C1b MnAuSb: theory against experiment

Volume. Calculations give 22.27 Å³/atom with DFT-PBE, 23.08 Å³/atom with BEEF-vdW, 22 Å³/atom with DFT (r2SCAN), 21.22 Å³/atom with DFT-PBEsol, 22.48 Å³/atom with SevenNet-l3i5 (machine-learned potential), 23.29 Å³/atom with LAK and 21.68 Å³/atom with r2SCAN+rVV10. Measurements give 21.58 Å³/atom (diffraction).

Lattice constant a. Calculations give 6.338 Å with DFT-PBEsol. Measurements give 6.379 Å and 6.377 Å (C1_b half-Heusler, 298 K).